{"compound": "trigonal Cs2MoI3Br3", "space_group": "P-3m1, #164", "system": "(0001) biaxial strain, ε = +2%", "method": "rMGGAC", "remark": "doubtful", "calculated band gap [eV]": 0.25}
{"compound": "C6H5N3OS", "space_group": "P21", "method": "HSE06+D3(BJ)", "calculated band gap [eV]": 3.52}
{"compound": "ZrNbNi12Sb2", "space_group": "I4/mmm", "method": "PBEsol", "calculated band gap [eV]": 0.00}
{"compound": "monoclinic Sr3CaO12", "space_group": "C2, #5", "method": "HSE06", "calculated band gap [eV]": 4.53}
{"compound": "orthorhombic CoNi6AgAl8", "space_group": "Cmmm, #65", "method": "optB88-vdW", "calculated band gap [eV]": 0.00}
{"compound": "wurtzite-stannite CZSiS", "system": "+1.5% [010] uniaxial strain", "method": "HSE06", "calculated band gap [eV]": 2.75, "experiment": "unstrained Cu2ZnSiS4 (orthorhombic, wurtzite-derived, Pmn21): band gap 3.25 eV"}
{"compound": "rhombohedral Li2PdBr6", "space_group": "R-3, #148", "method": "r2SCAN+D3(BJ)", "calculated band gap [eV]": 1.24}
{"compound": "double perovskite strontium aluminum niobate", "system": "(001) biaxial strain, ε = -1.5%", "method": "M06-2X", "calculated band gap [eV]": 7.94}
{"compound": "sulvanite-type copper tantalum sulfide", "method": "evGW@r2SCAN", "remark": "doubtful: the step to a band edge, which was taken from another method's bands, may not hold here", "calculated band gap [eV]": 3.07, "experiment": "band gap 2.75 eV (powder, optical measurement)"}
{"compound": "tetragonal HfSnO4", "space_group": "P4/nmm, #129", "method": "HLE17", "calculated band gap [eV]": 1.69}
{"compound": "ZrPt2Se6", "space_group": "C2/m", "method": "evGW0@PBEsol", "calculated band gap [eV]": 1.11}
{"compound": "trigonal Mo2ZrSe5Te", "space_group": "P3m1, #156", "system": "same cell size and shape as Hf2ZrSe5Te", "method": "r2SCAN", "calculated band gap [eV]": 0.00}
{"compound": "orthorhombic ScNaSnS4", "space_group": "Imma, #74", "method": "HISS", "calculated band gap [eV]": 1.99}
{"compound": "tetragonal CrIr", "space_group": "P4/mmm, #123", "method": "WC+SOC", "calculated band gap [eV]": 0.00}
{"compound": "Hf3FeRh2", "space_group": "P4/mmm", "method": "HSE06", "calculated band gap [eV]": 0.00}
{"compound": "HfRh2Cu", "space_group": "P4/mmm", "method": "HSE06", "calculated band gap [eV]": 0.00}
{"compound": "MgZnBiSbN4", "space_group": "Pc", "method": "r2SCAN+rVV10", "calculated band gap [eV]": 1.16}
{"compound": "wurtzite germanium carbide", "space_group": "P6_3mc, #186", "system": "(0001) biaxial strain, ε = -2.25%", "method": "LDA", "calculated band gap [eV]": 2.09}
{"compound": "orthorhombic YInPb2O7", "space_group": "Imma, #74", "system": "same cell size and shape as YInRu2O7", "method": "evGW0@r2SCAN", "calculated band gap [eV]": 2.30}
{"compound": "zincblende cadmium(II) sulfide", "space_group": "F-43m, #216", "system": "strained +2.25% in shear between [110] and [001]", "method": "PBEsol", "calculated band gap [eV]": 0.97, "experiment": "unstrained CdS (sphalerite, F-43m): band gap 2.42 eV (298 K)"}
{"compound": "rhombohedral InGaZnO4 (indium gallium zinc oxide)", "space_group": "R3m, #160", "system": "strained +3% in shear between [11-20] and [1-100]", "method": "r2SCAN", "calculated band gap [eV]": 1.68, "experiment": "unstrained InGaZnO4 (R-3m): band gap 3.5 eV (single crystal)"}
{"compound": "triclinic SnGe2C3Si2", "space_group": "P1, #1", "method": "HSE06", "calculated band gap [eV]": 0.61}
{"compound": "rhombohedral BaTa2As2O11", "space_group": "R-3m, #166", "method": "HSE06", "calculated band gap [eV]": 4.32}
{"compound": "tetragonal Cu3Sc3SiSe8", "space_group": "P-4, #81", "system": "same cell size and shape as Cu3Ga3SiSe8", "method": "MGGAC", "calculated band gap [eV]": 1.57}